[MACE-MPA-0+D3(BJ) (machine-learned potential)] 2H-copper indium oxide, (11-20) slab, slab thickness = 8.3 Å: surface energy = 1.13 J/m²
[PBE+D3(BJ)] PbHgTe2 [No. 160]: volume = 37.5 Å³ per atom
[rev-vdW-DF2] GeSb2Se4, point defect Se_Ge^{0} in a sheet, 28-atom supercell (remark: doubtful): electron affinity = 4.81 eV
[PBE] lanthanum lutetium oxide [No. 11], (010) slab, slab thickness = 7.5 Å: calculated band gap = 2.93 eV [observed: LaLuO3 (Pnma): optical gap 5.6 eV (at an unstated temperature, on a single crystal)]
[PBE] AgPS3 [No. 12], (110) slab, slab thickness = 17.0 Å: surface energy = 0.05 J/m²
[PBE] gallium(III) nitride, point defect Si_N, 1/18 substitution: lattice constant a = 3.258 Å, lattice constant c = 5.352 Å, mean distance from the doped site to its 4 nearest neighbours = 2.265 Å, change in volume per atom = 4.322 %
[HSE06] Mg3SSeTe [Imm2], (100) surface, 10.7 Å film: calculated smallest direct gap = 2.952 eV
[r2SCAN] W4SSe7 [P3m1]: calculated widest gap near the Fermi level = 0.878 eV, calculated gap between filled and empty levels = 0.878 eV
[r2SCAN+D3(BJ)] W2SSe2Te [Cm], sheet, 2 layers: mean electron effective mass = 0.43 electron masses
[LDA] CdSnTe2 [No. 166], (11-20) slab, slab thickness = 4.4 Å: electron affinity = 4.40 eV
[HSEsol] InGa4As5 [No. 160]: calculated band gap = 0.76 eV [observed: Ga0.8In0.2As (alloy, F-43m): band gap 1.13 eV (film, 300 K, direct, epitaxial single crystal on (100) GaAs, n = 1e17 to 1e18 cm-3, electroreflectance)]
[HSE06@PBE] InAlN2 [No. 160], (11-20) slab, slab thickness = 6.7 Å: calculated smallest direct gap = 2.090 eV [observed: Al0.5In0.5N (alloy, wurtzite, P63mc): optical gap 2.56 eV (film, sputtered on sapphire, degenerate n-type 10^20-10^21 cm-3, Burstein-Moss shifted)]
[HSE03] tetragonal lead titanium oxide [No. 99]: calculated band gap = 3.00 eV
[r2SCAN+D3(BJ)] InGaSeTe [R3m], sheet, 3 layers: hole mass (harmonic mean over directions) = 2.022 m_e
[r2SCAN] Sb2Ge2Se5 [No. 164]: calculated band gap = 0.32 eV
[MS2] Sc2AlN3 [No. 164], (10-10) slab, slab thickness = 13.4 Å: calculated smallest direct gap = 1.094 eV
[LDA] AlBAs2 [No. 12]: density of states within about 0.2 eV of the Fermi level = 0.118 states/eV per atom
[PBEsol+SOC] NbW [No. 65], (010) slab, slab thickness = 15.9 Å: density of states within about 0.2 eV of the Fermi level = 0.788 states/eV per atom
[PET-MAD-S 1.6 (machine-learned potential)] CaMg2Sb2 [P-3m1], (0001) surface, 14.9 Å film: surface energy = 0.59 J/m²
[WC] InGaPAs [Pm], (010) surface, 18.3 Å film: calculated band gap = 0.91 eV
[PBEsol] ZrNi4Sn [No. 216], point defect Sb_Sn, 1/4 substitution: substitution energy = 0.29 eV
[PW91] MgZnO2 [No. 12], (010) slab, slab thickness = 6.0 Å (remark: doubtful: it includes the strain energy of another functional's geometry): surface energy = 1.96 J/m²
[r2SCAN+rVV10] ThCoSi3 [No. 107], point defect V_Co^{0}, 25-atom supercell: density of states within about 0.4 eV of the Fermi level = 0.372 states/eV per atom
[r2SCAN] MgSiTe3 [R3m], sheet, 1 layer (remark: doubtful: it includes the strain energy of another functional's geometry): formation energy = -0.21 eV per atom
[rev-vdW-DF2] ZrMoS4 [P-6m2], Bi substituting for Mo, 1 in 4: substitution energy = 3.71 eV
[PBEsol] Co3Fe [No. 221], (111) slab, slab thickness = 8.0 Å: surface energy = 2.51 J/m²
[PBE] shandite Co3Sn2S2, point defect Sb_Sn (8-fold site), doped with 12.5% antimony: lattice constant a = 5.399 Å, lattice constant c = 13.12 Å, mean distance from the doped site to its 8 nearest neighbours = 2.733 Å, change in volume per atom = 0.071 %
[PBEsol] strontium sulphide, (110) film, thickness ~8 Å, Ba replacing the outermost Sr atoms: ionization potential = 3.60 eV
[r2SCAN+rVV10] mohite (dicopper tin trisulfide), (010) slab, slab thickness = 11.4 Å: electron affinity = 4.81 eV
[PET-OMAD-S+D3(BJ) (machine-learned potential)] CdCl2 [P-4m2]: volume = 26.5 Å³ per atom [observed: CdCl2 (R-3m): volume 24.94 Å³/atom (diffraction)]
[PBEsol] CoNiCu [I4mm], (100) surface, 6.2 Å film: work function = 4.58 eV
[PBEsol] Al4PAs3 [No. 25], point defect As_Al^{0} (next to 2 As and 2 P), 32-atom cell, chemical potentials of the pure elements: formation energy = 2.33 eV